EuFeCo3C in P6/mmm by PBE+U → largest local magnetic moment (spin contribution) 6.720 Bohr magnetons
orthorhombic Au3 Fe2 Ni3 in No. 47 by GGA-PBE (remark: doubtful: it includes the strain energy of another functional's geometry) → ΔH_f 0.16 eV atom⁻¹
tetragonal As2 Pb1 Sn1 in No. 122 by GGA-PBE (remark: doubtful: it includes the strain energy of another functional's geometry) → ΔH_f 0.10 eV atom⁻¹
PtSi in Pm-3m by PET-OMat-S (machine-learned potential) → V/N 14.5 Å³ per atom [lab value: PtSi (Pnma): volume = 14.79 Å³/atom (diffraction)]